First-principles data

crystal, space group, system, theory, remark, result, measured
Cu2MnHfS4, I-42m, "+2% biaxial strain in the (010) plane, other dimensions held", LC-ωPBE, -, highest spin moment of any atom 4.513 Bohr magnetons, -
WAg2Ni2, C2/m, -, r2SCAN meta-GGA, -, mass per unit volume 12.10 g/cm3; mean nearest-neighbour distance 2.516 Å; unit-cell parameter a 8.718 Å; b-axis lattice constant 3.320 Å; c lattice constant 6.510 Å; cell angle beta (conventional cell) 131.2 °, -
GaY, "Cmcm, #63", uniaxially strained by -2% along [100], DFT (PBEsol), -, cell volume per atom 23.0 A^3/atom, unstrained GaY (Cmcm): volume = 23.79 Å³/atom (diffraction)
CuLa2OP2, "C2/m, #12", -0.5% biaxial strain parallel to (001), r2SCAN meta-GGA, -, unit-cell parameter a 15.03 Å; b-axis lattice constant 4.131 Å; c lattice constant 10.03 Å; mass per unit volume 5.804 g/cm3; mean nearest-neighbour distance 2.330 Å; shortest P–neighbor distance in the first coordination shell 2.216 Å, -
BaGeRhSr, "R3m, #160", -, optB88-vdW, doubtful: it includes the strain energy of another functional's geometry, formation energy from the elements -0.55 eV/atom, -
SbAl4N2As3, I-4m2, -, PET-MAD-S 1.6 (machine-learned potential), -, cell volume per atom 17.9 A^3/atom, -
CoSi2V5, "P-4m2, #115", -, DFT (PBEsol), -, DOS within ~0.2 eV of E_F 0.780 states/eV per atom; polycrystalline shear modulus in the Voigt-Reuss-Hill approximation 121.0 GPa; E_Hill 306.6 GPa; elastic modulus C11 364.1 GPa; elastic modulus C12 158.2 GPa; elastic modulus C13 118.2 GPa, -
Ge2SeSnTe2, "Immm, #71", -, DFT (PBEsol), -, cell volume per atom 25.9 A^3/atom, -
Al5Sr2Zn3, "P-4m2, #115", +3% biaxial strain parallel to (110), HSEsol, -, calculated band-gap energy 0.00 eV, -
In4Ir2Mn, "R-3m, #166", -, DFT (PBEsol), not the ground state, mass per unit volume 11.59 g/cm3; mean nearest-neighbour distance 2.718 Å; unit-cell parameter a 4.532 Å; c lattice constant 21.71 Å; average distance from the In site to its first coordination shell 2.927 Å, -
zinc metasilicate ilmenite, -, +1% biaxial strain parallel to (10-10), r2SCAN meta-GGA, -, conduction-band effective mass 0.36 m_0, -
vanadium monosulfide, "Pnma, #62", uniaxially strained by +0.8% along [100], SCAN+rVV10, -, DOS within ~0.2 eV of E_F 0.871 states/eV per atom, -
β-gallium(II) sulfide, -, under 4 GPa, rev-vdW-DF2, -, cell volume per atom 19.8 A^3/atom, GaS (P63/mmc) at ambient pressure: volume = 21.57 Å³/atom (diffraction)
Ti2Cu2GeSiSb2, P-4m2, -, DFT (PBEsol), -, cell volume per atom 16.4 A^3/atom, -
AuFePd3, "Cmcm, #63", -, DFT (PBEsol), -, DOS within ~0.2 eV of E_F 0.687 states/eV per atom; spin polarisation near the Fermi level -52.14 %; polycrystalline shear modulus in the Voigt-Reuss-Hill approximation 64.25 GPa; E_Hill 173.5 GPa; highest spin moment of any atom 3.302 Bohr magnetons; Poisson's ratio (Voigt–Reuss–Hill average) 0.350, -
NiReSn, "F-43m, #216", -, MS-PBEl, -, formation energy from the elements 0.54 eV/atom, -
Al10AsGa2P7Sb4, "Cm, #8", -, SCAN0, -, calculated lowest direct bandgap 1.044 eV, -
CrCuGa2Ir2Ti2, "P-4m2, #115", "P-4m2 ordering, 67% unlike pairs", MACE-MPA-0 (machine-learned potential), -, ΔE relative to the P-4m2 ordered structure (100% unlike pairs) 93.33 meV per atom, -
CdFe6Si, "R-3m, #166", ISPIN = 1, LAK, doubtful: it includes the strain energy of another functional's geometry, relative energy vs. the run started from ferromagnetic order 1178 meV per Fe atom, -
AlFe2Rh2SiTi2, "P-4m2, #115", -, PBEsol+SOC, -, DOS within ~0.2 eV of E_F 0.568 states/eV per atom; highest spin moment of any atom 0.492 Bohr magnetons; maximum absolute site-resolved orbital moment m_orb 0.001 Bohr magnetons, -
NaBaZnBi, F-43m, -, LAK, -, cell volume per atom 34.9 A^3/atom, -
MoPd9Ta2, "P4/mmm, #123", -, r2SCAN meta-GGA, -, net magnetization 0.34 μ_B/atom, -
Ba5La2SrZn8, "I4/mmm, #139", -, r2SCAN meta-GGA, -, mass per unit volume 5.237 g/cm3; mean nearest-neighbour distance 3.353 Å; unit-cell parameter a 5.603 Å; c lattice constant 31.82 Å; average distance from the Zn site to its first coordination shell 3.582 Å, -
Al3HfNiPt2Zr2, "Amm2, #38", -, DFT (PBEsol), -, cell volume per atom 16.7 A^3/atom, -
BaF6PbSr, "Imm2, #44", uniaxially strained by -2% along [100], PET-OMat-S (machine-learned potential), -, E(ε) − E(0) 1.604 meV per atom; uniaxial tensile stress (negative in compression) -1.382 GPa, -
C6H15N3O7, "P2_1, #4", under 1.5 GPa, rVV10, -, calculated lowest direct bandgap 3.588 eV, -
Eu2Pd2Al, Fdd2, -, WC, -, DOS within ~0.2 eV of E_F 1.593 states/eV per atom; spin polarisation near the Fermi level 66.61 %; highest spin moment of any atom 6.693 Bohr magnetons, -
zirconium digermanide, "P4/nmm, #129", -, r2SCAN meta-GGA, -, formation energy from the elements -0.39 eV/atom, -
beryllium silicon nitride, "Pca2_1, #29", -, r2SCAN meta-GGA, doubtful, reciprocal of the direction-averaged inverse hole effective mass 1.502 m_0, -
Fe4CoIn2, R-3m, +0.75% uniaxial strain along [0001], DFT (PBEsol), -, unit-cell parameter a 4.199 Å; c lattice constant 18.44 Å; mass per unit volume 9.056 g/cm3; mean nearest-neighbour distance 2.455 Å; shortest Co–neighbor distance in the first coordination shell 2.516 Å; first-shell Co bond distance (max.) 2.612 Å, -
Br2O3S2Sn, "P3_121, #152", -, TM, doubtful: it includes the strain energy of another functional's geometry, formation energy from the elements -0.76 eV/atom, -
AsPt, "P6_3/mmc, #194", -, PET-OMat-S (machine-learned potential), -, polycrystalline shear modulus in the Voigt-Reuss-Hill approximation 16.15 GPa; E_Hill 46.65 GPa; elastic modulus C11 166.8 GPa; elastic modulus C12 112.0 GPa; elastic modulus C13 119.9 GPa; elastic modulus C33 256.8 GPa, -